At the PBE level, Hf2TaNbC4 [P4/mmm] shows a density of states within about 0.2 eV of the Fermi level of 0.286 states/eV per atom.

According to LDA, alpha-ditantalum carbide (pressurized to 3 GPa) (remark: doubtful) has a mean Fermi velocity of 4.019 10⁵ m/s.

According to PBEsol, strontium monosulfide (SrS) [Fm-3m, No. 225] (same cell size and shape as CaS) has a hole mass (harmonic mean over directions) of 0.447 m_e.

At the PET-MAD-S 1.6 (machine-learned potential) level, ruthenium oxide (RuO2) [P42/mnm, No. 136] ((001) biaxial strain, ε = +1.5%) shows an energy relative to the unstrained cell of 5.541 meV/atom and a mean in-plane stress, positive in tension of 5.522 GPa.

At the LDA level, AgAl3 [R-3m, No. 166] (same cell size and shape as NiAl3) shows a density of states within about 0.2 eV of the Fermi level of 0.379 states/eV per atom.

According to MEAM (force field), rock-salt TiC [Fm-3m] (at 3 GPa) (remark: without LO-TO splitting) has a top optical phonon of 692 cm⁻¹.

According to LDA+SOC, AuPd2In [P-3m1] (on the lattice of AuAg2In) has a density of states within about 0.2 eV of the Fermi level of 0.540 states/eV per atom.

At the rSCAN level, bcc elemental potassium shows a density of states within about 0.2 eV of the Fermi level of 0.748 states/eV per atom and a mean Fermi velocity of 8.399 10⁵ m/s.

At the PBEsol level, Ti2CN [P4/mmm] shows a density of states within about 0.2 eV of the Fermi level of 0.306 states/eV per atom, a mean Fermi velocity of 6.122 10⁵ m/s, a Drude plasma energy (mean over directions) of 5.912 eV, a Drude plasma energy (in the basal plane) of 5.795 eV, a Drude plasma energy (along c) of 6.140 eV and a resistivity times mean free path, ρλ (mean over directions) of 9.161 10⁻¹⁶ Ω m².

According to PBE, TaAl [P4/mmm, No. 123] has a density of states within about 0.4 eV of the Fermi level of 0.428 states/eV per atom.

At the PBEsol level, MgZn2S3 [P3m1, No. 156] shows a density of 3.428 g/cm³, a mean distance to the nearest neighbour of 2.337 Å, a lattice constant a of 3.850 Å, a lattice constant c of 9.479 Å and a mean distance from the Mg site to its 4 nearest neighbours of 2.409 Å.

At the HSE06 level, ScAlNAs [P3m1, No. 156] shows a theoretical smallest direct gap of 2.377 eV.

According to PBEsol, Au2Pb [Fd-3m] has a bulk modulus of 106 GPa.

At the PET-MAD-S 1.6+D3(BJ) (machine-learned potential) level, half-Heusler HfPtGe [F-43m, No. 216] (under uniaxial strain of +2.4% in the [001] direction) shows an energy relative to the unstrained cell of 3.440 meV/atom and a uniaxial stress, positive in tension of 2.404 GPa.

Measurements on BeTe (F-43m) find a C11 of 89 GPa (film, Raman frequencies of folded acoustic phonons). At the PBEsol level, zinc-blende beryllium telluride (pressurized to 2 GPa) shows a shear modulus (Hill average) of 42.93 GPa, a Young's modulus (Hill average) of 106.7 GPa, an elastic constant C11 of 110.3 GPa, an elastic constant C12 of 48.28 GPa and an elastic constant C44 of 53.35 GPa.

Experiment gives Li2S (Fm-3m) at ambient pressure a highest zone-centre phonon of 373 cm⁻¹ (powder, Raman spectroscopy). According to PBE, antifluorite Li2S [Fm-3m] (at 15 GPa) (remark: without LO-TO splitting) has a top optical phonon of 497 cm⁻¹.